First-principles data

Compound & Symmetry & System & Theory & Electron affinity χ [eV] & experimental value \\
\hline
CdHg₂ZnS₄(0 1 0) slab & Cm & 6.2 Å film & HSE06@PBE & 4.25 & - \\
rock-salt CaTe(0 0 1) slab & - & 18.9 Å film & WC & 2.78 & CaTe (Fm-3m): electron affinity 3.53 eV (temperature dependence of conductivity and thermionic emission) \\